AlB2-type CrB2: calculated and measured properties

Volume. Experiment gives 7.82 Å³/atom (diffraction). Calculations give 7.166 Å³/atom with DFT-LDA, 7.392 Å³/atom with DFT (PBEsol), 7.52 Å³/atom with MACE-MPA-0 (machine-learned potential), 7.92 Å³/atom with PBE0, 7.74 Å³/atom with BEEF-vdW, 7.702 Å³/atom with rVV10, 7.68 Å³/atom with DFT (PBE), 7.942 Å³/atom with HSE06 hybrid DFT, 7.474 Å³/atom with WC, 7.83 Å³/atom with revPBE, 7.59 Å³/atom with vdW-DF-cx, 8.12 Å³/atom with B3LYP, 7.305 Å³/atom with SOGGA and 7.939 Å³/atom with vdW-DF2.

C13. Experiment gives 119.7 GPa (single crystal, 300 K, rectangular parallelepiped resonance). Calculations give 72.9 GPa with r2SCAN+D4, 51.8 GPa with r2SCANh, 203 GPa with DFT-LDA, 84.4 GPa with vdW-DF2, 115 GPa with vdW-DF-cx, 72.7 GPa with SCAN, 216 GPa with DFT (PBEsol), 90.7 GPa with RPBE, 94.8 GPa with revPBE, 104 GPa with DFT (PBE), 206.1 GPa with SevenNet-0 (machine-learned potential), 65.44 GPa with HSE06 hybrid DFT, 73.4 GPa with r2SCAN+D3 and 78.9 GPa with PBE0.